Computed values

## ordered Ga0.75Al0.25As0.75Sb0.25 (R3m), applied [0001]–[1-100] shear of +2.4%
DFT-r2SCAN results
calculated lowest direct band-gap energy E_dir: 0.311 eV

## Se5Sn3Te (R3)
HSE06+D3(BJ) results
calculated lowest direct band-gap energy E_dir: 1.160 eV

## RbCdInBr6 (P312)
DFT-HSE06 results
calculated lowest direct band-gap energy E_dir: 3.884 eV

## ordered K0.5Na0.5SnCl3 (R3)
SG4 results
calculated lowest direct band-gap energy E_dir: 3.282 eV

## CuLa2LiO2S2 (P-4m2), +1.6% (100) biaxial strain
DFT-r2SCAN results
calculated lowest direct band-gap energy E_dir: 2.306 eV

## ordered Mg0.75Zn0.25O (Pmm2), external pressure of 12 GPa
LC-ωPBE results
calculated lowest direct band-gap energy E_dir: 10.41 eV

## PbFCl-type FISr
DFT-HSE06 results
calculated lowest direct band-gap energy E_dir: 5.474 eV

## ILa3O4 (P4/mmm), lattice parameters set to La3O4At values
DD-PBE0+SOC results
calculated lowest direct band-gap energy E_dir: 4.682 eV

## N3VZn2 (Cmc21)
MN12-SX results
calculated lowest direct band-gap energy E_dir: 2.628 eV
experiment: N3VZn2 (alloy, P63mc): band gap 2.15 eV (film, optical transmittance edge)

## F6InSb (C2/m)
r2SCAN50 results
calculated lowest direct band-gap energy E_dir: 7.734 eV

## HgPb3Te4 (C2/m)
DFT-HSE06 results
calculated lowest direct band-gap energy E_dir: 0.809 eV

## CuNbO3 (C2/m), +3% biaxial strain in the (100) plane, other dimensions held
DFT-PBEsol results
calculated lowest direct band-gap energy E_dir: 1.070 eV
experiment: unstrained CuNbO3 (C2/m): smallest direct gap 2.09 eV (powder, diffuse reflectance)